Calculated properties

HSE gives a (11-20) slab of KZnSb (#187) (film thickness 4.5 Å) a calculated minimum direct band gap of 1.472 eV.

HISS gives a (010) slab of MgZn2O3 (#9) (film thickness 9.6 Å) a calculated minimum direct band gap of 4.275 eV. Experimentally, MgZn2O3 (alloy, P63mc) has a band gap of 3.99 eV (film, optical transmission).